Simulation summary

## Al2Se5 (C2/m)
HSE results
calculated minimum direct band gap: 2.28 eV
calculated energy gap including spin-orbit interaction: 1.97 eV

## HgZnSeS (R3m)
HSE results
calculated minimum direct band gap: 1.19 eV

## MgTe (#216)
HSE results
calculated minimum direct band gap: 3.33 eV
calculated energy gap including spin-orbit interaction: 3.04 eV
lab value: band gap = 3.6 eV, band gap = 3.4 eV (zincblende, direct, low temperature)

## CuCd2AlSe2S2 (#8)
HSE results
calculated minimum direct band gap: 1.54 eV

## Mg3Nb6O11 (#164)
HSE results
calculated minimum direct band gap: 1.71 eV
calculated energy gap including spin-orbit interaction: 1.18 eV
density: 5.72 g/cm3
energy relative to competing phases: -24 meV atom⁻¹

## HfO2 (Pca21)
HSE results
calculated minimum direct band gap: 6.33 eV
lab value: HfO2 (monoclinic, P21/c): smallest direct gap = 5.61 eV (powder, 300 K, diffuse reflectance)

## ZnIn2SnP4 (#82)
r2SCANh results
calculated minimum direct band gap: 1.58 eV
calculated energy gap including spin-orbit interaction: 1.56 eV
density: 4.65 g/cm3
energy relative to competing phases: 4 meV atom⁻¹

## Ca2BiVO6 (#36)
r2SCAN+U results
calculated minimum direct band gap: 3.33 eV

## Ag2BeSnSe4 (#121)
HSE results
calculated minimum direct band gap: 0.73 eV

## Mg2GaPN4 (#7)
HSE results
calculated minimum direct band gap: 5.18 eV

## LiMn2(PO4)(P2O7) (#5)
HSE results
calculated minimum direct band gap: 2.81 eV

## CdZrN2 (#156)
HSE results
calculated minimum direct band gap: 2.37 eV

## AgZn2AlSe4 (#121)
HSE results
calculated minimum direct band gap: 2.16 eV
calculated energy gap including spin-orbit interaction: 2.08 eV
density: 5.04 g/cm3
energy relative to competing phases: 9 meV atom⁻¹

## SrTe2 (#140)
HSE results
calculated minimum direct band gap: 2.06 eV

## Hg3SeS2 (#5)
HSE results
calculated minimum direct band gap: 2.39 eV
density: 7.35 g/cm3
energy relative to competing phases: 14 meV atom⁻¹

## α-SrSiO3 (#15)
HSE results
calculated minimum direct band gap: 6.47 eV
density: 3.63 g/cm3
energy relative to competing phases: -67 meV atom⁻¹
lab value: density = 3.65 g/cm³ (monoclinic)

## AlI3Cl4 (Pmn21)
HSE results
calculated minimum direct band gap: 2.20 eV
calculated energy gap including spin-orbit interaction: 2.04 eV

## Li2Ni3F8 (C2/m)
HSE results
calculated minimum direct band gap: 6.09 eV

## Cs2NaTbCl6 (#225)
HSE results
remark: 4f levels left out
calculated minimum direct band gap: 6.55 eV

## pyrochlore Y2Hf2O7 (Fd-3m)
r2SCAN0 results
calculated minimum direct band gap: 5.94 eV
density: 7.60 g/cm3
energy relative to competing phases: 34 meV atom⁻¹

## RbMo3Br7 (#9)
r2SCAN+U+rVV10 results
calculated minimum direct band gap: 2.89 eV
calculated energy gap including spin-orbit interaction: 2.83 eV

## Mg3Mn5O4(BO3)4 (#1)
HSE results
calculated minimum direct band gap: 1.95 eV

## CuGa3P2Se2 (P-4m2)
HSE results
calculated minimum direct band gap: 1.55 eV
density: 4.81 g/cm3
energy relative to competing phases: 9 meV atom⁻¹

## Pb2Ti3O8 (#12)
HSE results
calculated minimum direct band gap: 3.34 eV
calculated energy gap including spin-orbit interaction: 3.05 eV
density: 6.18 g/cm3
energy relative to competing phases: 13 meV atom⁻¹